First-principles data

Within HSE06, LaPtAu2 [#15] (at 3 GPa) is found to have a density of states within about 0.2 eV of the Fermi level of 0.306 states/eV per atom. In2Te [#42] was studied in PBEsol, where its density of states within about 0.2 eV of the Fermi level equals 0.374 states/eV per atom and its mean Fermi velocity equals 7.703 10⁵ m/s. V4Pd [#69] (at 8 GPa) was studied in r²SCAN, where its density of states within about 0.2 eV of the Fermi level equals 1.133 states/eV per atom. Ag7In [#225] was studied in N12-SX (remark: doubtful: the k-mesh, or the interpolation on it, may be too coarse), where its density of states within about 0.2 eV of the Fermi level equals 0.136 states/eV per atom. Within r²SCAN, Rh4Pt3 [#44] is found to have a density of states within about 0.2 eV of the Fermi level of 1.547 states/eV per atom. Within MS1, AlMo3 [#71] is found to have a density of states within about 0.2 eV of the Fermi level of 0.726 states/eV per atom and a mean Fermi velocity of 3.923 10⁵ m/s. Within WC, Cd2Al [#71] is found to have a density of states within about 0.2 eV of the Fermi level of 0.343 states/eV per atom, a mean Fermi velocity of 12.50 10⁵ m/s, a shear modulus (Hill average) of 16.63 GPa, a Young's modulus (Hill average) of 46.29 GPa, a Poisson's ratio (Hill average) of 0.391 and a longitudinal speed of sound in a polycrystal of 3.610 km/s. Ta5Hf3 [P4/mmm] (on the lattice of Ta5Nb3) was studied in PBEsol, where its density of states within about 0.2 eV of the Fermi level equals 1.451 states/eV per atom. Within BEEF-vdW, Ti3Co2NiSi3 [#156] (on the lattice of Hf3Co2NiSi3) is found to have a density of states within about 0.2 eV of the Fermi level of 0.524 states/eV per atom. Within HISS, LuNiP2 [#129] is found to have a density of states within about 0.2 eV of the Fermi level of 0.366 states/eV per atom. Within SOGGA, Mn2CoIn [#216] (-1.2% biaxial strain in the (001) plane) (remark: doubtful) is found to have a density of states within about 0.2 eV of the Fermi level of 0.585 states/eV per atom, a mean Fermi velocity of 1.795 10⁵ m/s, a spin polarisation near the Fermi level of 9.04 % and a largest spin moment on one atom of 3.089 μB. Cu7Ag [#187] (+1.5% biaxial strain in the (10-10) plane, other dimensions held) was studied in r²SCAN, where its density of states within about 0.2 eV of the Fermi level equals 0.332 states/eV per atom, its energy relative to the unstrained cell equals 4.705 meV/atom and its mean in-plane stress, positive in tension equals 4.407 GPa. Within rMGGAC, 2H-NbS2 (-2% uniaxial strain along [11-20]) is found to have a density of states within about 0.2 eV of the Fermi level of 0.861 states/eV per atom. CrAl8 [#139] was studied in TASK, where its density of states within about 0.2 eV of the Fermi level equals 0.417 states/eV per atom, its spin polarisation near the Fermi level equals 7.92 % and its largest spin moment on one atom equals 3.404 μB. LaY3Ag2 [P4/mmm] (+1.2% uniaxial strain along [110]) was studied in PBEsol+SOC, where its density of states within about 0.2 eV of the Fermi level equals 1.145 states/eV per atom, its energy relative to the unstrained cell equals 0.798 meV/atom and its uniaxial stress, positive in tension equals 0.762 GPa. Within PBEsol, Ta7Mo [#139] (+1.5% biaxial strain in the (001) plane, other dimensions held) is found to have a density of states within about 0.2 eV of the Fermi level of 1.216 states/eV per atom, an energy relative to the unstrained cell of 11.08 meV/atom and a mean in-plane stress, positive in tension of 6.606 GPa. Sr2Ca3Pt2 [#12] was studied in optB86b-vdW, where its density of states within about 0.2 eV of the Fermi level equals 0.421 states/eV per atom. ordered Ta0.5Nb0.5N [#164] was studied in MS-B86bl, where its density of states within about 0.2 eV of the Fermi level equals 0.259 states/eV per atom and its mean Fermi velocity equals 4.427 10⁵ m/s. Within r²SCAN, Ba4Pt2AuZn [P-6m2] (+2.4% biaxial strain in the (11-20) plane) is found to have a density of states within about 0.2 eV of the Fermi level of 0.691 states/eV per atom, an energy relative to the unstrained cell of 3.045 meV/atom and a mean in-plane stress, positive in tension of 0.547 GPa. Within OFR2, HfRhCuZn [#119] (on the lattice of HfRhPtZn) is found to have a density of states within about 0.2 eV of the Fermi level of 0.644 states/eV per atom and a mean Fermi velocity of 2.910 10⁵ m/s. La2NiCu [P21/m] was studied in PBEsol, where its density of states within about 0.2 eV of the Fermi level equals 0.965 states/eV per atom. CaLaIn4 [#216] was studied in mBEEF, where its density of states within about 0.2 eV of the Fermi level equals 0.658 states/eV per atom. Within revTPSS, ZrTa3Si3Ge [#6] is found to have a density of states within about 0.2 eV of the Fermi level of 0.531 states/eV per atom. Ca2Li4Zn3Ga [#115] (on the lattice of Ca2Au4Zn3Ga) was studied in r²SCAN (remark: doubtful), where its density of states within about 0.2 eV of the Fermi level equals 0.476 states/eV per atom. Within r²SCAN, RuNi2Al3 [P-3m1] (-0.75% biaxial strain in the (11-20) plane) is found to have a density of states within about 0.2 eV of the Fermi level of 0.483 states/eV per atom, an energy relative to the unstrained cell of 1.566 meV/atom and a mean in-plane stress, positive in tension of -2.804 GPa. Within MS1, W2TiTe6 [#187] is found to have a density of states within about 0.2 eV of the Fermi level of 0.172 states/eV per atom. B2Al2NP3 [#156] (+0.5% uniaxial strain along [11-20]) was studied in PBEsol, where its density of states within about 0.2 eV of the Fermi level equals 0.134 states/eV per atom, its energy relative to the unstrained cell equals 0.214 meV/atom and its uniaxial stress, positive in tension equals 0.975 GPa. IrCu3Al4 [#123] was studied in LDA, where its density of states within about 0.2 eV of the Fermi level equals 0.339 states/eV per atom. Within LDA, Ag2Se3 [R-3m] is found to have a density of states within about 0.2 eV of the Fermi level of 0.488 states/eV per atom. Within BLYP, KMnAs [#129] (at 4.5 GPa) is found to have a density of states within about 0.2 eV of the Fermi level of 0.899 states/eV per atom, a spin polarisation near the Fermi level of -31.02 % and a largest spin moment on one atom of 2.379 μB. WPtNi2Al4 [#160] (+0.75% uniaxial strain along [11-20]) was studied in PBEsol, where its density of states within about 0.2 eV of the Fermi level equals 0.553 states/eV per atom, its energy relative to the unstrained cell equals 0.355 meV/atom and its uniaxial stress, positive in tension equals 1.166 GPa. UPSe [P4/nmm] (+1.6% uniaxial strain along [001]) was studied in HSE06, where its density of states within about 0.2 eV of the Fermi level equals 0.269 states/eV per atom, its spin polarisation near the Fermi level equals 30.80 %, its largest spin moment on one atom equals 2.004 μB, its energy relative to the unstrained cell equals 1.548 meV/atom and its uniaxial stress, positive in tension equals 1.331 GPa. Experimentally, unstrained UPSe (P4/nmm) has an ordered moment of 1.35 μB (for U, 4 K, neutron powder diffraction).